## ZnSiN2 (space group P3m1)
PET-OMat-S (machine-learned potential) results
E_form: -0.52 eV per atom

## tetragonal ZrO2
r²SCAN+SOC results
frequency of the lowest Γ-point optical mode (negative values denote imaginary frequencies): 102.8 cm⁻¹

## Te (space group P3221, #154), pressure: 4 GPa
AM05 results
V/N: 29.4 Å³ per atom
experimental value: Te (P3121) at ambient pressure: volume 33.94 Å³/atom (diffraction)

## GeSi (space group Fm-3m, #225)
CHGNet 0.3.0 (machine-learned potential) results
longitudinal sound velocity vl (polycrystalline): 5.172 km/s
transverse elastic wave velocity in the polycrystal: 2.152 km/s
Debye temperature derived from elastic moduli: 279.1 K

## Ca2LaFeO6 (space group R-3, #148), (0001)-plane biaxial strain: -3.6%
PBE results
maximum atom-resolved spin moment: 2.311 Bohr magnetons
total energy per atom referenced to zero strain: 31.50 meV atom⁻¹
average of the two in-plane principal stresses (tension taken as positive): -10.67 GPa

## GeHf5N8 (space group I-4, #82)
HSE06@PBE results
theoretical energy gap: 2.98 eV

## Sr2SnPbO6 (space group I4/m, #87)
r2SCAN results
remark: doubtful: it includes the strain energy of another functional's geometry
ΔE relative to Pmm2: -71.33 meV atom⁻¹

## Zr2NbCN2 (space group Cm, #8), Cm configuration, 44% heteroatomic pairs
PBEsol results
theoretical density: 6.980 g/cm³
nearest-neighbor distance averaged over all atoms: 2.159 Å
cell length a: 10.59 Å
b lattice parameter: 6.045 Å
c-axis length: 5.423 Å
lattice parameter β (conventional cell): 120.2 degrees

## Fe3Li (space group Pm-3m, #221)
LDA results
E_form: 0.23 eV per atom

## MgCoTi2O6 (space group R3, #146)
PET-OMat-S (machine-learned potential) results
remark: without LO-TO splitting
top zone-centre optical mode: 679 cm⁻¹

## In2GaAs3 (space group P3m1, #156), (0001)-plane biaxial strain: +4.5%
PBEsol results
strain component in the direction normal to (0001): -2.467 %

## Sb2Se3, 2D form
PET-OMAD-S (machine-learned potential) results
frequency of the lowest Γ-point optical mode (negative values denote imaginary frequencies): 48.84 cm⁻¹